DFT results

Compound, Space group, Case, Theory, Result, measured
trigonal Zn₇ClO₄₃N₁₃, "P3, No. 143", -, r2SCAN+rVV10, E_f -0.58 eV atom⁻¹, -
CaSn3I8, R-3m, -, r2SCAN+rVV10, E_f -0.85 eV atom⁻¹, -
rhombohedral InGeTe₃, "R3̄, No. 148", -, hybrid DFT (HSE06), theoretical minimum direct band gap 1.27 eV, -
Cs2MnF6, Fm-3m, -, DFT (PBE), crystal density 3.75 g/cm3; decomposition energy ΔE_d (compound minus competing phases) -65 meV per atom; crystal binding energy relative to isolated atoms 4.10 eV atom⁻¹, "density 4.068 g/cm³ (K2PtCl6 type, X-ray density)"
ScPdSi, P-62m, -, DFT (r2SCAN), crystal density 6.08 g/cm3; decomposition energy ΔE_d (compound minus competing phases) -23 meV per atom; crystal binding energy relative to isolated atoms 5.27 eV atom⁻¹; density of states at the Fermi level 0.53 per eV per atom, -
orthorhombic SnSrBaS₄, "Ama2, No. 40", -, DFT (PBE), average volume per atom 29.6 Å³ per atom, -
Cu3I2Cl, Cc, -, HSE06+D3, theoretical band gap 2.56 eV, -
rhombohedral Sr₄N₂BrF, "R3̄m, No. 166", -, GW (G0W0 from r2SCAN), theoretical band gap 3.00 eV, -
triclinic AsI₃, "P1̄, No. 2", -, r2SCAN+D4, average volume per atom 39.2 Å³ per atom, AsI3 (R-3): volume 40.19 Å³/atom (diffraction)
CuFe2O2Cl4, P42/m, -, r2SCAN+rVV10, E_f -1.21 eV atom⁻¹, -
cubic SnCo₂Sc, "Fm3̄m, No. 225", -, DFT (r2SCAN), K_0 127 GPa, -
Rb2Ba3O3F2, I4/mmm, -, DFT (r2SCAN), average volume per atom 21.6 Å³ per atom, -
orthorhombic PbCaBa, "Pnma, No. 62", -, DFT (PBE), average volume per atom 39.6 Å³ per atom, -
tetragonal CuCr₂H₂, "I4/mmm, No. 139", -, DFT (PBEsol), total magnetic moment per atom 0.00 μB/atom, -
orthorhombic Zn₂Ni₃B, "Immm, No. 71", -, DFT (r2SCAN), mismatch between the occupied parts of the Ni d band and the palladium d band 0.40 eV, -
tetragonal BeLi₂H₄, "P4̄2c, No. 112", -, DFT (r2SCAN), high-frequency dielectric constant ε_∞ (r2SCAN) 2.04, -
CsNa2MnO4, I-42m, -, r2SCAN+U, maximum magnetic moment on an individual atom 1.57 μB; J_s 0.00 T; ferromagnetic stabilization energy relative to the lowest competing magnetic order -1 meV per magnetic atom, -
orthorhombic CrCoBr₄, "P2₁2₁2, No. 18", -, r2SCAN+U+rVV10, current spin polarization along the optimal direction 0.0 %; maximum altermagnetic spin splitting 0.00 eV; average AM spin splitting 0.000 eV; energy of the lowest non-altermagnetic order relative to the lowest altermagnetic order -12.9 meV per magnetic atom, -
Na2RuSbO6, C2/m, -, DFT (r2SCAN), average volume per atom 11.4 Å³ per atom, -
rhombohedral MnCoLa₂O₆, -, start: HSE06, DFT (HSE06), bandgap of the HSE06 calculation used as input to G0W0 2.48 eV, -
tetragonal Ni₂Y₃Ge₃Si, "I4₁md, No. 109", -, DFT (r2SCAN), crystal density 6.10 g/cm3; decomposition energy ΔE_d (compound minus competing phases) 92 meV per atom; crystal binding energy relative to isolated atoms 5.00 eV atom⁻¹; density of states at the Fermi level 0.49 per eV per atom, -
orthorhombic ScCaAgTe₃, "Cmcm, No. 63", -, r2SCAN+rVV10, E_f -1.20 eV atom⁻¹, -
orthorhombic InSbS₃, "Pnma, No. 62", -, hybrid DFT (HSE06), theoretical minimum direct band gap 2.27 eV, -
AgFeCl5, P-1, -, r2SCAN+rVV10, theoretical band gap 0.76 eV, -
trigonal MnMg₂PCl₃, "P3m1, No. 156", -, DFT (r2SCAN), maximum magnetic moment on an individual atom 3.62 μB; J_s 0.00 T; ferromagnetic stabilization energy relative to the lowest competing magnetic order -369 meV per magnetic atom, -
chalcopyrite NaPN2, I-42d, -, DFT (r2SCAN), K_0 143 GPa, -
rhombohedral Li₇N₂F, "R3m, No. 160", -, DFT (r2SCAN), crystal density 1.72 g/cm3; decomposition energy ΔE_d (compound minus competing phases) 74 meV per atom; crystal binding energy relative to isolated atoms 3.07 eV atom⁻¹, -
tetragonal Ru₂BaSi₂, "I4/mmm, No. 139", -, DFT (r2SCAN), crystal density 6.35 g/cm3; decomposition energy ΔE_d (compound minus competing phases) 33 meV per atom; crystal binding energy relative to isolated atoms 5.48 eV atom⁻¹; density of states at the Fermi level 0.33 per eV per atom, -
rhombohedral MnCu₃SeS₃, "R3m, No. 160", -, r2SCAN+rVV10, crystal density 4.42 g/cm3; decomposition energy ΔE_d (compound minus competing phases) 66 meV per atom; crystal binding energy relative to isolated atoms 3.89 eV atom⁻¹, -
rhombohedral FeBaO₃, "R3m, No. 160", -, r2SCAN+U, decomposition energy ΔE_d (compound minus competing phases) -49 meV per atom, -
monoclinic NiC₂N₂, "C2/m, No. 12", -, DFT (r2SCAN), theoretical minimum direct band gap 1.69 eV, "NiC2N2 (I41/amd): band gap 2.0 eV (powder, diffuse reflectance edge)"
tetragonal PdRbCsI₄, "I4̄m2, No. 119", -, r2SCAN+rVV10, average volume per atom 46.7 Å³ per atom, -